formula; space group; case; method; remark; result; observed
NdMn₂P₂; C2; -; DFT (PBE); -; "cell parameter a 11.35 Å; b 6.568 Å; lattice constant c 6.684 Å; β angle of the conventional unit cell 90.20 °"; -
WTa₂; P-3m1; -; PW91; -; calculated electronic band gap 0.00 eV; -
BaSnZrTiO₆; F-43m; -; DFT (PBEsol); doubtful; average electron effective mass 0.63 m₀; -
InTaO₂; R-3m; P = 5 GPa; DFT (PBEsol); -; cell volume per atom 13.5 Å^3/atom; -
MgZn5O6; P3m1; -1% biaxial strain in the (0001) plane; DFT (PBEsol); doubtful: the differences between the cells may be largely numerical noise or rounding; average electron effective mass 0.17 m₀; -
C15 ScAl₂; Fd-3m; -; DFT (PBEsol); -; cell volume per atom 17.8 Å^3/atom; -
VWN; P4/nmm; -; WC; -; formation energy per atom -0.46 eV atom⁻¹; -
SnWSe₅; I4mm; -; DFT (PBEsol); -; formation energy per atom 0.16 eV atom⁻¹; -
As₂Se₃; -; isolated sheet; HSE06@PBE; -; ionization energy 5.61 eV; -
NbS₂; -; isolated sheet; DFT (PBEsol); -; work function 6.05 eV; -
Co2NiSi6; Immm; -; DFT (PBE); doubtful: it includes the strain energy of another functional's geometry; formation energy per atom -0.44 eV atom⁻¹; -
alpha-Li₂O; -; +3.6% (110) biaxial strain; WC; without LO-TO splitting; highest Γ-point phonon frequency 516 1/cm; unstrained Li2O (antifluorite, Fm-3m): highest zone-centre phonon = 520 cm⁻¹ (powder, Raman spectroscopy)
AlB₃N₄; Pmm2; P = 1.5 GPa; PBE+D3(BJ); -; "maximum first-shell bond length around boron 1.583 Å; volume change -3.939 %"; -
NaLi₃C₂O₆; C2/m; P = 12 GPa; revPBE; -; calculated electronic band gap 4.41 eV; -
rock salt PbSe; -; +2% biaxial (111) strain at constant perpendicular cell length; GW (G0W0@LDA); -; calculated lowest direct band-gap energy E_dir 0.702 eV; unstrained PbSe (rocksalt, Fm-3m): smallest direct gap = 0.29 eV (300 K, direct)
CoNiPAs; Pmm2; -; DFT (PBEsol); -; DOS within ~0.2 eV of E_F 0.588 states/eV per atom; -
ScInO₃; R32; P = 8 GPa; DFT (LDA); -; calculated electronic band gap 3.02 eV; -
NbSSe; P-3m1; -; GFN1-xTB (tight binding); doubtful: it relaxed to a cell whose proportions differ from the given one's by over 8%; cell volume per atom 16.6 Å^3/atom; -
GdScO3; P3m1; -; DFT (PBE); -; "calculated density 6.394 g cm⁻³; mean nearest-neighbour distance 2.179 Å; cell parameter a 3.585 Å; lattice constant c 5.836 Å; mean distance d_avg of the 7 nearest atoms from the Gd site 2.385 Å"; GdScO3 (perovskite, Pnma): density = 6.638 g/cm³ (from unit-cell volume)
wurtzite GaSb; P6₃mc; -; PET-MAD-S 1.6 (machine-learned potential); -; cell volume per atom 28.9 Å^3/atom; -
CuGaF₄; R-3m; -; SevenNet-0 (machine-learned potential); without LO-TO splitting; highest Γ-point phonon frequency 455 1/cm; -
NaZnP; P6₃mc; -; BLYP; -; "C13 4.30 GPa; C33 49.62 GPa; C44 5.42 GPa; Poisson's ratio (Voigt–Reuss–Hill average) 0.273"; -
Al₄Se₃S; P3m1; -; HSE06@PBE; -; calculated electronic band gap 1.92 eV; -
CrB-type YSi; Cmcm; +2.4% biaxial strain in the (100) plane; DFT (LDA); -; "DOS within ~0.2 eV of E_F 0.604 states/eV per atom; mean magnitude of the group velocity on the Fermi surface 3.968 10⁵ m/s"; -